Simulation summary

rSCAN predicts that Co7In (Fm-3m) has a net magnetic moment μ of 1.47 μ_B/atom. PBE+U predicts that cubic Eu2LuTaO6 (Fm-3m, no. 225) has a net magnetic moment μ of 1.40 μ_B/atom. LDA predicts that trigonal WMoCo8Al2 (P3m1, no. 156) has a net magnetic moment μ of 0.00 μ_B/atom. HSE12s gives rhombohedral La2Ni17 (R-3m, no. 166) a net magnetic moment μ of 0.75 μ_B/atom. PBEsol predicts that Gd2NBi (P4/nmm) has a net magnetic moment μ of 3.50 μ_B/atom. SOGGA11 gives orthorhombic Fe5Ir (Amm2, no. 38) (remark: doubtful: the cell isn't fully relaxed) a net magnetic moment μ of 0.01 μ_B/atom. HSE12 gives trigonal Co3AuAl4 (P3m1, no. 156) a net magnetic moment μ of 0.69 μ_B/atom. HSE12s gives trigonal Fe3Al2Ga (P-3m1, no. 164) a net magnetic moment μ of 1.20 μ_B/atom. BEEF-vdW gives tetragonal Co4Si (I4/m, no. 87) (↑↑↓) (remark: doubtful) a net magnetic moment μ of 0.00 μ_B/atom. r2SCAN predicts that YCr2Si2 (I4/mmm) (+2% biaxial strain in the (001) plane, other dimensions held) has a net magnetic moment μ of 0.00 μ_B/atom. HSE06+D3(BJ) gives RhSeSO8 (Cm) (at 4 GPa) a net magnetic moment μ of 0.09 μ_B/atom. r2SCAN predicts that tetragonal Ta2W2Co (I4/mmm, no. 139) (remark: not the ground state) has a net magnetic moment μ of 0.35 μ_B/atom. MS-B86bl gives tetragonal Cr8InGa (P4/m, no. 83) (under +4.5% shear between [110] and [001]) a net magnetic moment μ of 0.00 μ_B/atom. HSE06 predicts that rhombohedral LaRu2FeO6 (R3, no. 146) (remark: doubtful) has a net magnetic moment μ of 0.30 μ_B/atom. rVV10 gives hexagonal Ti3Cu2In3 (P-62m, no. 189) (+0.8% (0001) biaxial strain) a net magnetic moment μ of 0.04 μ_B/atom. HSE06 gives monoclinic Ba2MnB2O6 (C2/m, no. 12) (AFM, alternating (001) planes) a net magnetic moment μ of 0.00 μ_B/atom. r2SCAN predicts that rhombohedral V2WMn2 (R-3m, no. 166) (at the lattice parameters of V2WMo2) (remark: doubtful) has a net magnetic moment μ of 0.84 μ_B/atom. PBEsol gives orthorhombic Mo2Ni3Au3 (Pmmn, no. 59) (at the lattice parameters of Mo2Pd3Au3) a net magnetic moment μ of 0.17 μ_B/atom. r2SCAN predicts that trigonal RbCoGaF6 (P312, no. 149) has a net magnetic moment μ of 0.33 μ_B/atom. r2SCAN gives rhombohedral CoTiCl6 (R-3, no. 148) a net magnetic moment μ of 0.38 μ_B/atom. r2SCAN gives Ba2MnSeO6 (P4/mmm) (remark: not the ground state) a net magnetic moment μ of 0.33 μ_B/atom. HSE06 predicts that monoclinic Fe3PtNi4 (C2/m, no. 12) has a net magnetic moment μ of 1.59 μ_B/atom. Experiment gives Ca3Co2O6 (R-3c) a saturation moment per atom of 0.4364 μB (Ca3Co2O6-type chain structure, magnetization). r2SCAN predicts that rhombohedral Ca3Co2O6 (R-3c, no. 167) has a net magnetic moment μ of 0.00 μ_B/atom. HSEsol predicts that trigonal KNiGaF6 (P312, no. 149) (120° magnetic spiral) has a net magnetic moment μ of 0.00 μ_B/atom.